Calculated properties

Compound & Symmetry & Case & Theory & Remark & Result & observed \\
\hline
SmLaSb2Te2 & P4mm & - & GGA-PBEsol & - & lattice constant a 4.341 angstrom; unit cell dimension c 9.301 angstrom; density ρ 7.467 g/cm3; nearest-neighbor distance averaged over all atoms 3.140 angstrom; shortest La–neighbor distance in the first coordination shell 3.189 angstrom; longest La–X distance (X = first-shell neighbor) 3.402 angstrom & - \\
δ-HAlO2 & Pnnm & - & PBE0 & - & calculated minimum direct band gap 8.688 eV & - \\
Pt2CuAl & P4/mmm & uniaxial strain ∥ [001]: +3.6% & DFT-LDA & - & volume 13.5 Å³ per atom & - \\
cadmium tin diarsenide & R-3m & - & r²SCAN+D3(BJ) & - & volume 22.4 Å³ per atom & - \\
Hf3NbO8 & P-4m2 & - & GGA-PBEsol & - & enthalpy of formation -3.34 eV atom⁻¹ & - \\
lutetium orthotantalate & P-4m2 & - & GGA-PBE & - & hole conductivity effective mass (directional harmonic mean) 1.475 mₑ & - \\
1T-hafnium disulphide & - & - & rev-vdW-DF2 & - & min. optical phonon freq. at Γ (imag. as negative) 155.5 cm⁻¹ & - \\
B4 magnesia & - & under 1.5 GPa & GW (G₀W₀@PBE) & - & calculated minimum direct band gap 5.738 eV & MgO (Fm-3m) at ambient pressure: band gap = 7.7 eV (direct, optical) \\
tantalum(V) oxide & Cmmm & +1% equibiaxial strain in (100) & r2SCAN meta-GGA & - & volume 14.0 Å³ per atom & unstrained Ta2O5 (Pmmm): volume = 12.73 Å³/atom (diffraction) \\
In3Al3P2As4 & Cm & -0.8% equibiaxial strain in (010) & GGA-PBEsol & - & hole conductivity effective mass (directional harmonic mean) 0.175 mₑ; elastic strain energy 1.330 meV/atom; average in-plane normal stress (+ tensile, − compressive) -1.074 GPa & - \\
HfMo2Nb2N5 & I4mm & - & SevenNet-l3i5 (machine-learned potential) & without LO-TO splitting & top zone-centre optical mode 611 cm⁻¹ & - \\
Mn3Ni2AgP3 & Amm2 & +1.6% equibiaxial strain in (001) & DFT-LDA & - & average DOS within approximately ±0.2 eV of the Fermi level 0.670 states/eV per atom; spin polarization around the Fermi energy -37.75 %; largest atomic spin magnetic moment 2.238 μB & - \\